Pb4 Se4 Sn1 Te1 (R3m)
functional: vdW-DF-C09
ΔHf: -0.6 eV atom⁻¹

Co2 Cu1 Sn1 (F4̄3m), at 1.5 GPa
functional: DFT-LDA
magnetic moment: 0.6 μ_B/atom

GeSi5N8 (Pm), +2% biaxial strain in the (001) plane
functional: DFT (PBEsol)
theoretical smallest valence-to-conduction band gap at the same k-point: 3.910 eV

InGa3Sb3As (Amm2)
functional: DFT (r2SCAN)
V/N: 29 A^3/atom

Ag1 Na1 S1 (Cmcm)
functional: PET-OMAD-S (machine-learned potential)
bulk modulus B: 26 GPa

Ge3 O8 Sn1 (R3̄)
functional: PW91
effective mass of electrons: 0.15 m₀

orthorhombic LiCuVO₄, -4.5% biaxial strain in the (010) plane
functional: hybrid DFT (HSE06)
largest single-site spin moment (m_max): 0.747 μ_B
experiment: unstrained LiCuVO4 (orthorhombically distorted inverse spinel, Imma): ordered moment = 0.31 μB (single crystal, for Cu, elastic neutron diffraction)

AgP2 (P21/c), -1% biaxial strain in the (001) plane
functional: HSE06@PBE
theoretical smallest valence-to-conduction band gap at the same k-point: 1.401 eV

Bi2 Ca2 Zn1 (Ibam)
functional: PBE+D3(BJ)
V/N: 30 A^3/atom

titanite-type MnSi₂O₅
functional: PBE+U
largest single-site spin moment (m_max): 4.640 μ_B

Al1 Ga2 N4 Sc1 (Pm)
functional: DFT (PBEsol)
lattice constant a: 5.173 angstrom
unit-cell edge length b: 3.240 angstrom
unit cell dimension c: 5.642 angstrom
density: 4.696 g/cm^3
mean nearest-neighbour distance: 1.929 angstrom
cell angle beta (conventional cell): 90.11 degrees

zinc-blende ZnS (F-43m)
functional: PET-OMAD-S+D3(BJ) (machine-learned potential)
bulk modulus B: 81 GPa
experiment: bulk modulus = 76.9 GPa (sphalerite)